DFT results

HfSnO4 (P-421m) | TPSS (remark: doubtful: it includes the strain energy of another functional's geometry) | ΔE<sub>f</sub>: -2.61 eV per atom
ordered Zn<sub>0.125</sub>Cd<sub>0.875</sub>Te (P3m1) | r²SCAN (remark: doubtful: it includes the strain energy of another functional's geometry) | ΔE<sub>f</sub>: -0.55 eV per atom
spinel CdAl<sub>2</sub>S<sub>4</sub> | LDA (remark: doubtful: it includes the strain energy of another functional's geometry) | ΔE<sub>f</sub>: -1.10 eV per atom
ordered Hf<sub>0.5</sub>Zr<sub>0.5</sub>C (R-3m) | PET-OMat-S (machine-learned potential) | ΔE<sub>f</sub>: -0.96 eV per atom
SnPbSi<sub>4</sub>C<sub>5</sub>Ge (Cm) | LAK (remark: doubtful: it includes the strain energy of another functional's geometry) | ΔE<sub>f</sub>: 0.59 eV per atom
Ni<sub>2</sub>Al<sub>5</sub> (R-3m) | revPBE (remark: doubtful: it includes the strain energy of another functional's geometry) | ΔE<sub>f</sub>: -0.25 eV per atom
Sc<sub>2</sub>Ge<sub>2</sub>S<sub>5</sub> (P-3m1) | rVV10 | ΔE<sub>f</sub>: -1.28 eV per atom
TiSi (Cmmm) | PBE | ΔE<sub>f</sub>: -0.54 eV per atom; vs experimental value: TiSi (orthorhombic, Pnma): formation enthalpy -39.2 kcal/mol, or -0.85 eV/atom
ordered Ge<sub>0.5</sub>Si<sub>2.5</sub>N<sub>4</sub> (Pm) | r²SCAN | ΔE<sub>f</sub>: -1.09 eV per atom
Zn<sub>3</sub>CdTe<sub>2</sub>Se<sub>2</sub> (Cmm2) | r²SCAN | ΔE<sub>f</sub>: -0.66 eV per atom
Sc2YInO6 (R3) | SevenNet-l3i5 (machine-learned potential) | ΔE<sub>f</sub>: -3.02 eV per atom
orthorhombic Ca<sub>2</sub>Sn | r²SCAN (remark: doubtful: it includes the strain energy of another functional's geometry) | ΔE<sub>f</sub>: -0.76 eV per atom
ordered In<sub>0.5</sub>Ga<sub>1.5</sub>O<sub>3</sub> (R3) | SevenNet-l3i5 (machine-learned potential) | ΔE<sub>f</sub>: -1.73 eV per atom
Al<sub>3</sub>As<sub>2</sub>P (Cc) | PET-OMat-S (machine-learned potential) | ΔE<sub>f</sub>: -0.53 eV per atom
Lu<sub>4</sub>S<sub>5</sub>O (C2) | r²SCAN | ΔE<sub>f</sub>: -2.51 eV per atom
Na2K2H3Cl (I4/mmm) | RPBE | ΔE<sub>f</sub>: -0.48 eV per atom
Hg4ZnCdTe6 (C2) | PET-OMAD-S (machine-learned potential) | ΔE<sub>f</sub>: -0.16 eV per atom
HfPt2Se2S3Te (Cm) | r2SCAN+rVV10 (remark: doubtful: it includes the strain energy of another functional's geometry) | ΔE<sub>f</sub>: -0.77 eV per atom
Pt<sub>3</sub>NiS<sub>4</sub> (Pmmm) | PBE | ΔE<sub>f</sub>: -0.39 eV per atom
Ba<sub>3</sub>SrTa<sub>2</sub>O<sub>9</sub> (P-3m1) | PBEsol | ΔE<sub>f</sub>: -3.07 eV per atom
tetragonal rutile VO<sub>2</sub> | LDA (remark: doubtful: it includes the strain energy of another functional's geometry) | ΔE<sub>f</sub>: -2.81 eV per atom; vs experimental value: formation enthalpy -713 kJ/mol (tetragonal)
ordered Al<sub>0.75</sub>Ga<sub>0.25</sub>Te (I-42m) | PET-OMAD-S (machine-learned potential) | ΔE<sub>f</sub>: -0.12 eV per atom
FeGa<sub>3</sub> (P4<sub>2</sub>/mnm) | vdW-DF-cx (remark: doubtful: it includes the strain energy of another functional's geometry) | ΔE<sub>f</sub>: -0.27 eV per atom; vs experimental value: formation enthalpy -99.2 kJ/mol (powder, 298 K, direct synthesis calorimetry)
Al<sub>4</sub>In<sub>4</sub>Te<sub>2</sub>Se<sub>3</sub>S<sub>3</sub> (P3m1) | PBE+D3(BJ)+SOC | ΔE<sub>f</sub>: -0.51 eV per atom